At the SevenNet-0 (machine-learned potential) level, cubic Co1 Rh2 (No. 225) shows an enthalpy of formation of 0.43 eV/atom.
According to mBJ, Li2La2Si3O10 (I4/mmm) has an effective mass of electrons of 2.60 m_e.
At the PBE+U level, monoclinic Gd1 La1 P9 Si1 (No. 11) shows an enthalpy of formation of -0.46 eV/atom.
In the lab, NbRh3 (Pm-3m) shows a volume of 14.43 Å³/atom (diffraction). According to GGA-PBEsol, L12 NbRh₃ has a V/N of 14.2 A^3/atom.
At the GW (G0W0@PBEsol) level, trigonal Cs1 F6 Hf1 K1 (No. 156) shows a calculated Eg of 10.70 eV.
According to rev-vdW-DF2, BaSnO2 (P4mm) has a V/N of 18.3 A^3/atom.
At the LDA level, tetragonal ordered GaP₀.₂As₀.₈ (No. 82) shows an enthalpy of formation of -0.34 eV/atom.
At the GGA-PBEsol level, monoclinic ordered Hf₀.₅Ti₀.₅O₂ (No. 12) (biaxial ε∥ = +2.4%, (001) plane) shows a distance from Hf to its farthest first-shell neighbor of 2.163 Å and a relative change in the (001) interplanar spacing of -2.109 %.